DFT results

CrCuAl in P4/nmm, neutral Al$_{\mathrm{Cu}}$, vs. pure elements, 24 atoms/cell
functional: r2SCAN
formation energy: 0.33 eV

BaGdO$_3$ in R$\bar{3}$c, (10$\bar{1}$0) slab, slab thickness = 7.1 Å
functional: PBEsol
mean nearest-neighbour distance: 2.207 Å
film thickness measured between the outermost atomic centers: 6.307 Å
shortest interatomic distance: 2.013 Å

TiV$_2$ in I4/mmm
functional: r2SCAN
density of states N(E) averaged over approximately E$_F$ ± 0.2 eV: 1.421 states/eV per atom
⟨v$_F$⟩: 2.836 10⁵ m/s

Ag8As in I4/mmm, Li substituting for Ag (next to 11 Ag and 1 As), 1 in 24
functional: r2SCAN
density of states N(E) averaged over approximately E$_F$ ± 0.4 eV: 0.284 states/eV per atom

Hf$_2$RuRh in Fm$\bar{3}$m, (1 1 0) slab, slab thickness = 4.6 Å
functional: HSE06
remark: doubtful
density of states N(E) averaged over approximately E$_F$ ± 0.2 eV: 0.479 states/eV per atom

beta-CuCNS in P6$_3$mc, Al$_{\mathrm{Cu}}$, on 1 of 18 sublattice sites
functional: r2SCAN+D3(BJ)
theoretical largest energy gap near the Fermi level: 0.760 eV
theoretical E$_{LUMO}$ − E$_{HOMO}$: 0.000 eV
experiment: undoped CuCNS (P63mc): band gap = 3.6 eV

In$_3$SeF$_7$ in P3m1, freestanding sheet, 1-layer slab
functional: r2SCAN+D3(BJ)
remark: doubtful
valence band maximum below the vacuum level: 7.85 eV

Ti5Sn3 in P63/mcm, Bi substituting for Sn, 1 in 12
functional: HSE06
density of states N(E) averaged over approximately E$_F$ ± 0.4 eV: 0.527 states/eV per atom

Sc$_3$Rh$_4$Ga in R$\bar{3}$m
functional: optPBE-vdW
remark: doubtful: the average over energy may be far from the value at the Fermi level itself, and can even change the other way
density of states N(E) averaged over approximately E$_F$ ± 0.4 eV: 0.361 states/eV per atom

Ta4WMo, (110) film, about 9 Å thick, with Fe for the outermost W
functional: HSE06
density of states N(E) averaged over approximately E$_F$ ± 0.2 eV: 0.590 states/eV per atom

Ag2AlAsS4 in P1, Zn substituting for As, 1 in 4
functional: HSE06
theoretical largest energy gap near the Fermi level: 1.966 eV
theoretical E$_{LUMO}$ − E$_{HOMO}$: 0.000 eV

Cu$_3$Al$_4$ in R3m
functional: PET-OMat-S (machine-learned potential)
remark: without LO-TO splitting
highest phonon wavenumber at q = 0 (without LO–TO splitting): 331 cm^-1

MgZnSiO$_4$ in Pmc2$_1$, neutral V$_{\mathrm{Si}}$, 28-atom host supercell
functional: EV93
total spin magnetic moment of the cell: 1.96 μ_B
maximum atom-resolved spin moment: 0.521 μ_B

Ba2SrCa in P4mm, (110) surface, 13.5 Å film
functional: PBEsol
workfunction: 2.55 eV

B2 NiAl
functional: PBEsol
density of states N(E) averaged over approximately E$_F$ ± 0.4 eV: 0.443 states/eV per atom

Ta$_3$W$_4$Cr in P4/mmm, Mo$_{\mathrm{W}}$ (14-fold site), on 1 of 16 sublattice sites
functional: optB86b-vdW
density of states N(E) averaged over approximately E$_F$ ± 0.4 eV: 0.573 states/eV per atom

Al2SiTe in I-42d, (110) surface, 6.3 Å film
functional: r2SCAN+SOC
electron affinity χ: 4.99 eV

Nb$_6$Mn$_5$Ru in Immm
functional: PBEsol
lattice parameter along the a axis: 4.312 Å
lattice parameter b: 6.103 Å
lattice constant c: 12.92 Å
ρ: 9.119 g/cm³
mean nearest-neighbour distance: 2.613 Å
shortest interatomic distance: 2.602 Å

RbCo$_3$O$_6$ in C2/m, (0 1 0) slab, slab thickness = 4.2 Å
functional: PBEsol
mean nearest-neighbour distance: 1.866 Å
film thickness measured between the outermost atomic centers: 2.732 Å
shortest interatomic distance: 1.718 Å

PtGaSi in P4/nmm, neutral Pt$_{\mathrm{Si}}$, 24-atom host supercell
functional: AM05
density of states N(E) averaged over approximately E$_F$ ± 0.4 eV: 0.373 states/eV per atom

CaFe$_2$Si$_2$ in I4/mmm, (1 0 1) slab, slab thickness = 7.2 Å
functional: HSE06
workfunction: 4.41 eV

HfZrS$_6$ in Pm
functional: r2SCAN+D3(BJ)
conduction-band effective mass: 0.74 m_e

Mg$_2$HfSnO$_6$ in R3, neutral Sn$_{\mathrm{Hf}}$, vs. pure elements, 40 atoms/cell
functional: r2SCAN
formation energy: 5.60 eV

VPt$_4$Pd$_2$ in C2/m, neutral antisite vanadium on the Pt sublattice (next to 3 Pd, 8 Pt and 1 V), 28-atom host supercell
functional: PBEsol
density of states N(E) averaged over approximately E$_F$ ± 0.4 eV: 0.969 states/eV per atom

CdPSe$_2$S in C2/m
functional: LDA+SOC
remark: doubtful: it includes the strain energy of another functional's geometry
heat of formation: -0.34 eV per atom

Mn$_2$CoAl in F$\bar{4}$3m, Au$_{\mathrm{Al}}$, 12.5% Au-doped
functional: PBEsol
remark: doubtful: the moment doesn't fit the electron count, so bands are partly filled on this k-mesh
total spin magnetic moment of the cell: 14.22 μ_B
maximum atom-resolved spin moment: 2.545 μ_B

La$_7$Bi$_2$SbN$_2$ in I4/mmm, neutral V$_{\mathrm{La}}$ (site 1 of 3), 24-atom host supercell
functional: r2SCAN+D4
density of states N(E) averaged over approximately E$_F$ ± 0.4 eV: 0.723 states/eV per atom

MoSi2-type OsAl$_2$
functional: PBEsol
theoretical smallest valence-to-conduction band gap at the same k-point: 1.243 eV

Ba2LaTaO6 in R-3, Zr substituting for La, 1 in 4
functional: HSE06
theoretical largest energy gap near the Fermi level: 4.434 eV
theoretical E$_{LUMO}$ − E$_{HOMO}$: 0.000 eV

Al$_4$B$_3$P$_3$As$_4$ in R3m, neutral V$_{\mathrm{P}}$ (site 1 of 3), 56-atom host supercell
functional: r2SCAN
theoretical E$_{LUMO}$ − E$_{HOMO}$: 0.000 eV

HfZr5Ru4 in P4/mmm, (110) surface, 9.1 Å film
functional: TASK
workfunction: 3.75 eV

GdSF in P4/nmm, neutral Li$_{\mathrm{i}}$, 24-atom host supercell
functional: r2SCAN
remark: doubtful
total spin magnetic moment of the cell: 55.81 μ_B
maximum atom-resolved spin moment: 6.944 μ_B